Simulation summary

At the DFT-LDA level, trigonal tin diselenide [P$\bar{3}$m1, #164] (lattice parameters set to PtSe$_{2}$ values) shows a density of states within about 0.2 eV of the Fermi level of 0.341 states/eV per atom and a mean Fermi velocity of 7.492 10⁵ m/s. At the PW91 level, rhombohedral K$_{2}$Al$_{3}$Ga$_{3}$ [R3m, #160] shows a density of states within about 0.2 eV of the Fermi level of 0.272 states/eV per atom. According to GGA-PBEsol, WOs2Al [Fm-3m] has a density of states within about 0.2 eV of the Fermi level of 0.682 states/eV per atom and a mean Fermi velocity of 3.431 10⁵ m/s. At the GGA-PBEsol level, rhombohedral HfZrCN [R3m, #160] (under biaxial strain of -2.4% in the (0001) plane, other dimensions fixed) shows a density of states within about 0.2 eV of the Fermi level of 0.236 states/eV per atom, a mean Fermi velocity of 8.664 10⁵ m/s, an energy relative to the unstrained cell of 29.50 meV/atom and a mean in-plane stress, positive in tension of -17.05 GPa. According to PBE+D3(BJ), Pb9Si [R3m] (remark: doubtful) has a density of states within about 0.2 eV of the Fermi level of 0.271 states/eV per atom. At the GGA-PBE level, Mn2Co4SnSb [R-3m] (on the lattice of Mn2Co4GeSb) shows a density of states within about 0.2 eV of the Fermi level of 0.305 states/eV per atom, a spin polarisation near the Fermi level of 44.44 % and a largest spin moment on one atom of 3.110 μB. According to DFT-LDA, monoclinic Zr$_{2}$TiSSe$_{5}$ [Cm, #8] (at 4 GPa) (remark: doubtful) has a density of states within about 0.2 eV of the Fermi level of 0.167 states/eV per atom. According to GGA-PBEsol, κ-carbide Co$_{3}$AlC (remark: doubtful) has a density of states within about 0.2 eV of the Fermi level of 0.507 states/eV per atom. According to GGA-PBE, trigonal Hg$_{3}$SeTe$_{2}$ [P$\bar{3}$m1, #164] (remark: doubtful) has a density of states within about 0.2 eV of the Fermi level of 0.446 states/eV per atom. At the r²SCAN level, rhombohedral W$_{3}$Mo$_{4}$ [R$\bar{3}$m, #166] shows a density of states within about 0.2 eV of the Fermi level of 0.717 states/eV per atom. According to DFT-LDA, cubic double perovskite Sr2MnMoO6 [Fm-3m] has a density of states within about 0.2 eV of the Fermi level of 0.328 states/eV per atom, a spin polarisation near the Fermi level of 9.61 % and a largest spin moment on one atom of 3.338 μB. Measurements on Sr2MnMoO6 (P21/c) find an ordered moment of 4.17 μB (for Mn, 1.8 K, neutron powder diffraction). According to DFT-LDA, La2ScV [Pmm2] has a density of states within about 0.2 eV of the Fermi level of 1.308 states/eV per atom, a mean Fermi velocity of 2.131 10⁵ m/s, a spin polarisation near the Fermi level of -6.45 % and a largest spin moment on one atom of 1.813 μB. According to rSCAN, tetragonal Hf$_{2}$MnNi [P4/mmm, #123] (lattice parameters set to Hf$_{2}$RuNi values) has a density of states within about 0.2 eV of the Fermi level of 0.605 states/eV per atom and a mean Fermi velocity of 4.030 10⁵ m/s. According to RPBE, AgAuSn [I4/mmm] (+3% uniaxial strain along [110], other dimensions held) has a density of states within about 0.2 eV of the Fermi level of 0.350 states/eV per atom. At the r²SCAN level, cubic Nb$_{3}$Au [Pm$\bar{3}$n, #223] (remark: doubtful: the average over energy may be far from the value at the Fermi level itself, and can even change the other way) shows a density of states within about 0.2 eV of the Fermi level of 1.405 states/eV per atom. According to PBE+D3(BJ), TiSnTe4 [P3m1] has a density of states within about 0.2 eV of the Fermi level of 0.581 states/eV per atom. At the rev-vdW-DF2 level, monoclinic SnTiMoTe$_{6}$ [Cm, #8] (-1% (001) biaxial strain) shows a density of states within about 0.2 eV of the Fermi level of 0.504 states/eV per atom, an energy relative to the unstrained cell of 1.758 meV/atom and a mean in-plane stress, positive in tension of -0.990 GPa. According to DFT-LDA, trigonal indium(III) telluride [P3m1, #156] has a density of states within about 0.2 eV of the Fermi level of 0.380 states/eV per atom and an energy relative to the Imm2 structure of 213.0 meV/atom. At the MS2 level, trigonal Pt$_{3}$TeSe$_{5}$ [P3m1, #156] (remark: doubtful: the average over energy may be far from the value at the Fermi level itself, and can even change the other way) shows a density of states within about 0.2 eV of the Fermi level of 0.238 states/eV per atom. According to revTPSS, rhombohedral PbSnPCl [R3m, #160] has a density of states within about 0.2 eV of the Fermi level of 0.079 states/eV per atom. According to DFT-LDA, monoclinic Pt$_{4}$GeSi$_{3}$ [Pm, #6] (under biaxial strain of +2.4% in the (100) plane, other dimensions fixed) has a density of states within about 0.2 eV of the Fermi level of 0.279 states/eV per atom. According to GGA-PBEsol, tetragonal LiLaSb$_{2}$ [P4/nmm, #129] (-0.75% (001) biaxial strain) (remark: doubtful) has a density of states within about 0.2 eV of the Fermi level of 0.199 states/eV per atom. According to DFT-LDA, tetragonal Ag$_{2}$Cu$_{2}$PCl [P4mm, #99] has a density of states within about 0.2 eV of the Fermi level of 0.147 states/eV per atom. At the optB88-vdW level, SrRuN2 [P4/nmm] shows a density of states within about 0.2 eV of the Fermi level of 0.612 states/eV per atom. According to GGA-PBEsol, CrW2CN2 [Amm2] (-1% uniaxial strain along [100]) has a density of states within about 0.2 eV of the Fermi level of 0.464 states/eV per atom, an energy relative to the unstrained cell of 2.751 meV/atom and a uniaxial stress, positive in tension of -9.014 GPa. According to r²SCAN, tetragonal Ag$_{2}$Cd [I4/mmm, #139] (-1.5% (001) biaxial strain) has a density of states within about 0.2 eV of the Fermi level of 0.277 states/eV per atom. At the DFT-LDA level, B11 ZrAg (-1% (100) biaxial strain) shows a density of states within about 0.2 eV of the Fermi level of 0.557 states/eV per atom, a mean Fermi velocity of 4.987 10⁵ m/s, an energy relative to the unstrained cell of 1.752 meV/atom and a mean in-plane stress, positive in tension of -1.488 GPa. At the GGA-PBEsol level, monoclinic W$_{3}$Mo$_{2}$ [C2/m, #12] (+2% (010) biaxial strain) shows a density of states within about 0.2 eV of the Fermi level of 0.531 states/eV per atom. According to GGA-PBEsol, orthorhombic TaNbSe$_{5}$ [Amm2, #38] (at 0.5 GPa) has a density of states within about 0.2 eV of the Fermi level of 0.579 states/eV per atom. According to RPBE, rhombohedral Pt$_{3}$Zn$_{3}$Sn$_{2}$ [R3m, #160] has a density of states within about 0.2 eV of the Fermi level of 0.331 states/eV per atom. At the DFT-LDA level, hexagonal indium antimonide [P$\bar{6}$m2, #187] shows a density of states within about 0.2 eV of the Fermi level of 0.485 states/eV per atom. At the GGA-PBEsol level, trigonal PbSi$_{2}$CGe$_{2}$ [P3m1, #156] (lattice parameters set to HfSi$_{2}$CGe$_{2}$ values) shows a density of states within about 0.2 eV of the Fermi level of 0.268 states/eV per atom.